First-principles data

Q: What does optB88-vdW give for FePt6Ni in P4/mmm?
A: The magnetic moment per atom is 0.2 μB/atom.

Task: estimate the DFT (PBEsol) result for Fe4ZnGa3 in R-3m, #166 (-2.4% uniaxial strain along [1-100]).
Answer: magnetic moment per atom 0.5 μB/atom

Q: What does r2SCAN+D3(BJ) give for V2SnPt2Se10 in Cm?
A: The magnetic moment per atom is 0.2 μB/atom.

Q: What does DFT (PBEsol) give for Ti2Cr2C3 in R3m, #160?
A: The magnetic moment per atom is 0.0 μB/atom.

Task: estimate the WC result for B2 CuTi (remark: doubtful).
Answer: magnetic moment per atom 0.4 μB/atom

Task: estimate the DFT (PBEsol) result for CrHfCN in I-4m2 (remark: doubtful: it relaxed to a cell whose proportions differ from the given one's by over 8%).
Answer: magnetic moment per atom 0.5 μB/atom

Q: What does r2SCAN meta-GGA give for Mn4Fe2PbSi in P-4m2?
A: The magnetic moment per atom is 1.9 μB/atom.

As measured, unstrained CoPt (P4/mmm) has a net moment of 1.2 μB/atom.
Task: estimate the PBEsol+SOC result for L10 CoPt (+3% biaxial strain in the (001) plane).
Answer: magnetic moment per atom 1.1 μB/atom

Task: estimate the DFT (PBEsol) result for Ag2NiPbO4 in P2/m (remark: not the ground state).
Answer: magnetic moment per atom 0.2 μB/atom

Q: What does MGGAC give for Mg4CuO5 in Immm, #71?
A: The magnetic moment per atom is 0.1 μB/atom.

Task: estimate the mTASK result for TiMnCoGa in F-43m, #216 (-2.4% biaxial strain in the (001) plane, other dimensions held).
Answer: magnetic moment per atom 1.2 μB/atom

Task: estimate the DFT (PBEsol) result for CrPt5 in Pm, #6 (-1.2% uniaxial strain along [010]).
Answer: magnetic moment per atom 0.0 μB/atom

Experiment gives unstrained Fe0.25Ni0.75 (Pm-3m) a saturation moment per atom of 1.22 μB (single crystal, 300 K, atomically ordered, volume magnetization).
Task: estimate the GAM result for Ni3Fe in Pmmn, #59 (-3% biaxial strain in the (001) plane, other dimensions held).
Answer: magnetic moment per atom 1.2 μB/atom

Task: estimate the EV93 result for HoSCl in Pmmn.
Answer: magnetic moment per atom 1.3 μB/atom

Q: What does DFT (PBEsol) give for Nb5CrMn4 in P4/mmm?
A: The magnetic moment per atom is 0.0 μB/atom.

Task: estimate the DFT (PBEsol) result for V4Pd4AgAu3 in C2, #5 (remark: doubtful).
Answer: magnetic moment per atom 0.0 μB/atom

Q: What does BEEF-vdW give for MoRu2Ni in P4/mmm, #123 (on the lattice of NbRu2Ni)?
A: The magnetic moment per atom is 0.0 μB/atom.

Q: What does DFT-LDA give for NiO in Fm-3m (+1.6% biaxial strain in the (001) plane, other dimensions held) (remark: not the ground state)?
A: The magnetic moment per atom is 0.0 μB/atom.

Task: estimate the BEEF-vdW result for HfMn2Ga5 in I4/mmm, #139 (spins alternating (101) planes).
Answer: magnetic moment per atom 0.0 μB/atom

Task: estimate the vdW-DF-cx result for Cr2TiTaN4 in Cm.
Answer: magnetic moment per atom 0.0 μB/atom

Task: estimate the PBEsol+SOC result for MnIr3Al2 in P-3m1 (at 10 GPa).
Answer: magnetic moment per atom 0.7 μB/atom

Q: What does SCAN+rVV10 give for TiWMoCo in Imm2 (+1% uniaxial strain along [010])?
A: The magnetic moment per atom is 0.3 μB/atom.

Q: What does DFT-LDA give for Rb2MnCl6 in Fm-3m, #225 (spins up-up-down-down)?
A: The magnetic moment per atom is 0.0 μB/atom.

Q: What does HISS give for Ni3RhPt2 in P3m1, #156?
A: The magnetic moment per atom is 1.0 μB/atom.

Task: estimate the r2SCAN+SOC result for TiCr2S6 in C2/m, #12.
Answer: magnetic moment per atom 0.5 μB/atom

Task: estimate the PBEsol+SOC result for MnTe in F-43m, #216 (+1.5% biaxial strain in the (111) plane).
Answer: magnetic moment per atom 2.4 μB/atom

Q: What does DFT (PBEsol) give for V2MoO6 in P-31m, #162 (on the lattice of Ta2MoO6)?
A: The magnetic moment per atom is 0.4 μB/atom.

Measurements on Fe0.5Ni0.5 (alloy, Fm-3m) find a saturation moment per atom of 1.56 μB (single crystal, 300 K, disordered, volume magnetization).
Q: What does DFT (PBEsol) give for L10 NiFe in P4/mmm?
A: The magnetic moment per atom is 1.6 μB/atom.

Q: What does vdW-DF give for Ta2TiWCo8 in P-4m2, #115 (at 8 GPa)?
A: The magnetic moment per atom is 0.2 μB/atom.

Q: What does r2SCAN meta-GGA give for Co2Al3Ni3 in Pm?
A: The magnetic moment per atom is 0.4 μB/atom.

Q: What does DFT (PBEsol) give for Ca2CoTeO6 in P21/c (spins alternating (001) planes)?
A: The magnetic moment per atom is 0.0 μB/atom.

Task: estimate the HSE06 hybrid DFT result for Mn2HgS2Te in Imm2, #44 (remark: not the ground state).
Answer: magnetic moment per atom 1.7 μB/atom